| Crystal | Symmetry | Case | lab value | Method | Remark | Result |
|---|---|---|---|---|---|---|
| orthorhombic CoMgO$_2$ | Pmc2$_1$ | - | - | GGA-PBE | not the ground state | magnetic moment 0.75 μB per atom |
| InP | - | - | band gap = 1.42 eV (zincblende, direct) | r²SCAN+rVV10 | - | theoretical smallest direct gap 1.070 eV |
| monoclinic NiCo$_5$Ru | Cm | under uniaxial strain of +1.2% in the [010] direction | - | GGA-PBE | - | volume 11.4 Å³ per atom |
| rhombohedral In$_3$BiO$_6$ | R3 | - | - | GGA-PBEsol | - | hole mass (harmonic mean over directions) 2.315 m_e |
| monoclinic MgBaF$_2$I$_2$ | Cm | - | - | r²SCAN | - | mean distance from the I site to its first shell of neighbours 2.878 Å |
| CaF2-type In$_2$Au | - | - | - | GGA-PBE | - | elastic constant C44 19.11 GPa |
| monoclinic WTiNbSi$_6$ | P2 | - | - | GGA-PBEsol | - | volume 13.8 Å³ per atom |
| hexagonal TaNb$_4$N$_5$ | P$\bar{6}$m2 | under uniaxial strain of -2% in the [0001] direction | - | GGA-PBEsol | - | mean transverse strain 0.372 % |
| trigonal AlGaP$_2$ | P3m1 | - | - | GFN1-xTB (tight binding) | - | bulk modulus 68 GPa |
| tetragonal Al$_4$Co | I4/m | under uniaxial strain of -0.8% in the [001] direction | - | GGA-PBEsol | - | mean transverse strain 0.247 % |
| trigonal Pb$_4$S$_2$SeTe | P3m1 | - | - | r²SCAN | - | hole mass (harmonic mean over directions) 0.428 m_e |
| cubic Ti$_2$LaKO$_6$ | Fm$\bar{3}$m | - | - | LDA | - | volume 11.4 Å³ per atom |
| InGa2SbAs2 | P3m1 | - | - | WC | - | theoretical band gap 0.00 eV |
| trigonal Zn$_2$SSe | P3m1 | - | - | PBE+D3(BJ) | - | electron effective mass 0.15 electron masses |
| beta-NaBH$_4$ | P4$_2$/nmc | - | - | HSE06@PBE | - | theoretical smallest direct gap 7.450 eV |
| orthorhombic CdNiPd$_2$ | Pmm2 | AFM, alternating (010) planes | - | GGA-PBE | doubtful: it includes the strain energy of another functional's geometry | energy relative to the ferromagnetic start 10.68 meV per Ni atom |
| orthorhombic Ni$_2$PAs | Amm2 | uniaxial ε_[010] = +4.5%, ε$_⊥$ = 0 | - | LDA | - | density of states within about 0.4 eV of the Fermi level 0.593 states/eV per atom |
| orthorhombic Nb$_3$TaN$_4$ | Imm2 | - | - | r²SCAN | - | volume 10.9 Å³ per atom |
| monoclinic Zr$_2$Hf$_3$C$_5$ | C2/m | under uniaxial strain of +0.8% in the [001] direction | - | PET-OMat-S (machine-learned potential) | - | volume 12.8 Å³ per atom |
| MgS3 | P-421m | - | - | GGA-PBEsol | - | lowest optical phonon at the zone centre (negative if imaginary) 69.06 cm⁻¹; mean electronic relative permittivity 6.519; long-wavelength refractive index (mean over directions) 2.553 |
| tetragonal Sn$_3$CdO$_4$ | P4mm | at the lattice parameters of MgSn$_3$O$_4$ | - | rev-vdW-DF2 | doubtful: the gap is so narrow that the bands may be inverted | hole mass (harmonic mean over directions) 0.765 m_e |
| orthorhombic BaSi | Cmcm | - | volume = 30.97 Å³/atom (diffraction) | GGA-PBEsol | - | volume 30.4 Å³ per atom |
| Ge3Si3N8 | Pm | -1% biaxial strain in the (100) plane | - | GGA-PBEsol | - | electron effective mass 0.39 electron masses |
| rhombohedral Al$_2$YLaO$_6$ | R32 | uniaxial ε_[11$\bar{2}$0] = +3.6%, ε$_⊥$ = 0 | - | LDA | doubtful: the cells may differ in a second way, such as a distortion that only some of them made, so their differences needn't come from the stated change | hole mass (harmonic mean over directions) 1.027 m_e |